Within HLE17, a sheet of MnIrCl6 (C2) (2 layers) is found to have a largest spin moment on one atom of 4.331 μB.
Within DD-r²SCANH, tellurium on the astatine site (site 1 of 2) in LaFAt2 (R3m, No. 160) (1/14 substitution) (remark: doubtful: differences from other cells or methods may come from unequal k-meshes, smearings or other settings) is found to have a largest spin moment on one atom of 0.517 μB.
Iridium on the lead site in galena (PbS) (Fm-3m, No. 225) (1/16 substitution) was studied in r²SCAN-L, where its largest spin moment on one atom equals 0.254 μB.
Within r²SCAN+rVV10, the (001) surface of MgFeF4 (C2/c) (7.1 Å film) is found to have a largest spin moment on one atom of 3.495 μB.
Within r2SCAN meta-GGA, a neutral Fe vacancy in Ca2FeIrO6 (C2/m) (40-atom cell) (remark: not the ground state) is found to have a largest spin moment on one atom of 3.978 μB.
Experiment gives NiMoO4 (C2/m) an ordered moment of 1.62 μB (for Ni, 1.5 K, neutron powder diffraction). alpha-NiMoO4 (C2/m) was studied in LDA+U+SOC, where its largest spin moment on one atom equals 1.751 μB and its largest orbital moment on one atom, in size equals 0.263 μB.
Cs2NaMnH6 (P-3m1, No. 164) was studied in LDA+SOC, where its largest spin moment on one atom equals 2.074 μB and its largest orbital moment on one atom, in size equals 0.080 μB.
BaSrIrBiO6 (P1) was studied in HSEsol, where its largest spin moment on one atom equals 1.003 μB.